- zirconium disulphide (R-3m): r2SCAN+D3(BJ) volume 23.3 Å³/atom
- Co4Pd5 (I4/mmm): r2SCAN meta-GGA lowest optical phonon at the zone centre (negative if imaginary) 99.26 cm⁻¹
- BaAuAl2Ge (I4mm): HSE06 hybrid DFT (remark: without LO-TO splitting) highest zone-center phonon frequency 284 cm-1
- YFeSi (P4/nmm): r2SCAN meta-GGA formation energy -0.51 eV/atom
- RhPt3Zn4 (P4/mmm), strained +4.5% in shear between [100] and [001]: GAM calculated band gap 0.00 eV
- In3GaP2Sb2 (C2), (100) plane strained biaxially by +3%: r2SCAN meta-GGA volume 29.3 Å³/atom
- TiNb4 (C2/m): HSEsol (remark: without LO-TO splitting) highest zone-center phonon frequency 197 cm-1
- wurtzite cadmium monoxide (P6_3mc), (10-10) plane strained biaxially by +3%: DFT (PBEsol) (remark: without LO-TO splitting) highest zone-center phonon frequency 439 cm-1; vs expt.: unstrained CdO (rocksalt, Fm-3m): highest zone-centre phonon = 262 cm⁻¹ (infrared measurements)